Simulation summary

Formula	Symmetry	Case	Functional	Remark	Result	expt.
MoReS2Te2	Imm2	As substituting for S (next to 2 Mo and 1 Re), 25% As	PW91+SOC	doubtful: the average over energy may be far from the value at the Fermi level itself, and can even change the other way	density of states N(E) averaged over approximately E<sub>F</sub> ± 0.4 eV 0.513 states/eV per atom	-
3C-SiC	F-43m	-	PBE+D3(BJ)	doubtful: it includes the strain energy of another functional's geometry	formation energy per atom -0.32 eV per atom	formation enthalpy -0.379 eV per atom (give or take 0.033, at 298 K)
(100)-oriented monoclinic CoMo<sub>2</sub>S<sub>4</sub> surface	C2/m	16.9 Å thick film	RPBE	-	density of states N(E) averaged over approximately E<sub>F</sub> ± 0.2 eV 0.574 states/eV per atom	-
TaV4Mo	F-43m	neutral V-on-Ta antisite, 24-atom cell, from the pure elements	PET-OMAD-S (machine-learned potential)	-	formation energy 0.73 eV	-
Ge5SiAsP5	Cm	sheet, 1 layer	SevenNet-l3i5 (machine-learned potential)	doubtful: it includes the strain energy of another functional's geometry	formation energy per atom -0.02 eV per atom	-
(100)-oriented orthorhombic IrNiSi<sub>2</sub> surface	Pmn2<sub>1</sub>	5.2 Å thick film	PBEsol	-	E<sub>vac</sub> − E<sub>F</sub> 4.88 eV	-
NbWS4	Cm	sheet, 1 layer	vdW-DF-cx	-	E<sub>vac</sub> − E<sub>F</sub> 5.85 eV	-
monoclinic GeSi<sub>7</sub>	Cm	-	r2SCAN	-	mean atomic volume 20.4 Å^3/atom	-
Ge<sub>2</sub>SSe	-	ultrathin sheet	PBE	-	maximum zone-centre phonon frequency ω<sub>max</sub> of the modelled cell 308.9 cm^-1; alloy formation energy referenced to the corresponding GeSe and GeS sheets 4.535 meV atom⁻¹	-
tetragonal FeTe	P4/nmm	sheet, 3 layers	LDA	-	E<sub>vac</sub> − E<sub>F</sub> 4.42 eV	FeTe (P4/nmm): work function 4.43 eV (film, 10 layers, (001) face, UPS)
(001)-oriented rutile F<sub>2</sub>Mn surface	P4<sub>2</sub>/mnm	8.3 Å thick film	WC	not the ground state	electron affinity χ 2.87 eV	-
rhombohedral C<sub>3</sub>GeSn<sub>4</sub>	R3m	neutral carbon self-interstitial (C<sub>i</sub>), 32-atom supercell	PW91	-	density of states N(E) averaged over approximately E<sub>F</sub> ± 0.4 eV 0.160 states/eV per atom	-
Ti2NbN3	I4/mmm	Bi substituting for Nb, 1 in 5	TPSS	doubtful: it includes the strain energy of another functional's geometry	energy of substitution 7.27 eV	-
(0001)-oriented t-Te surface	-	4.0 Å thick film	r²SCAN+rVV10	-	E<sub>vac</sub> − E<sub>F</sub> 4.20 eV	Te (hexagonal, P3121): work function 4.95 eV
trigonal AlCu<sub>2</sub>GaO<sub>4</sub>	P-3m1	-	PBE	-	formation energy per atom -1.66 eV per atom	-
Ga4AlAs5	R3m	-	PBE	-	lattice constant a 4.077 Å; unit-cell edge length c 49.84 Å	-